First-principles data

Within v2-sregTM, the (010) surface of BaSrGe2 (Pmc21) (12.5 Å film) is found to have a calculated band gap Eg of 0.00 eV.
the TiMo₈(1 0 0) surface (No. 139) (9.4 Å thick layer) was studied in HISS, where its calculated band gap Eg equals 0.00 eV.
CaSn2S5 (Pmmn) was studied in evGW0@r2SCAN, where its calculated band gap Eg equals 2.84 eV.
Within DFT (r2SCAN), ZrCo₄P₂ (No. 136) is found to have a calculated band gap Eg of 0.00 eV.
Within vdW-DF2, Ta₅W₄Co (No. 123) is found to have a calculated band gap Eg of 0.00 eV.
Within r2SCAN+rVV10+SOC, YScTe₃ (No. 11) is found to have a calculated band gap Eg of 0.51 eV.
Within SCAN+rVV10, Sc4TiIr5 (P4/mmm) is found to have a calculated band gap Eg of 0.00 eV.
TaVO5 (P4/n) was studied in sX-LDA, where its calculated band gap Eg equals 3.03 eV.
The (11-20) surface of Ra2AsI (R-3m) (9.8 Å film) was studied in r2SCAN+D3(BJ)-ATM, where its calculated band gap Eg equals 1.15 eV.
Within PBEsol+DMFT, the MgMnRhPt(1 1 0) surface (No. 216) (8.6 Å thick layer) is found to have a calculated band gap Eg of 0.00 eV.
Within hybrid DFT (HSE06), Co₂IrPdSi₂ (No. 115) is found to have a calculated band gap Eg of 0.00 eV.
Y₅HfN₆ (No. 12) was studied in HSE12s, where its calculated band gap Eg equals 0.00 eV.
Within hybrid DFT (HSE06), the (10-10) surface of PdNiF6 (R-3) (7.1 Å film) is found to have a calculated band gap Eg of 0.66 eV.
Within HSEsol, a film, in (100) orientation, of Cu₈Al (approximately 8 Å thick, {110} in cubic notation) is found to have a calculated band gap Eg of 0.00 eV.
In₃Ga₃PAs₅ (No. 1) was studied in DFT (PBEsol) (remark: doubtful: the gap is so narrow that the bands may be crossed or inverted), where its calculated band gap Eg equals 0.02 eV.
A film, in (100) orientation, of ZrAuCu (thickness ≈ 8 Å, Pt substituted for the outermost Au) was studied in hybrid DFT (HSE06), where its calculated band gap Eg equals 0.00 eV.
Within DFT (PBEsol), FeCoNi₂Pt₄ (No. 139) is found to have a calculated band gap Eg of 0.00 eV.
Within DFT (r2SCAN), the (001) surface of Pd4Cu3Sn2 (C2/m) (15.9 Å film) is found to have a calculated band gap Eg of 0.00 eV.
Within hybrid DFT (HSE06), ordered In₀.₅Al₀.₅P (No. 8) is found to have a calculated band gap Eg of 2.23 eV. Experimentally, In0.5Al0.5P (zincblende random alloy, F-43m) has a smallest direct gap of 2.6 eV (film, low-temperature optical absorption).
Ta₂NbW₂Mo₂ (No. 38) was studied in DFT (PBEsol), where its calculated band gap Eg equals 0.00 eV.
A 2D sheet of Nb₂CSe₂ (No. 164) (thickness 1 layer) was studied in vdW-DF-C09, where its calculated band gap Eg equals 0.00 eV.
the Sc₃RhAu₂(1 1 0) surface (No. 123) (9.3 Å thick layer) was studied in hybrid DFT (HSE06), where its calculated band gap Eg equals 0.00 eV.
Within HSE12, Y₂PdGe (No. 38) is found to have a calculated band gap Eg of 0.00 eV.
The (10-10) surface of YZn2Ga (P63/mmc) (7.4 Å film) was studied in hybrid DFT (HSE06), where its calculated band gap Eg equals 0.00 eV.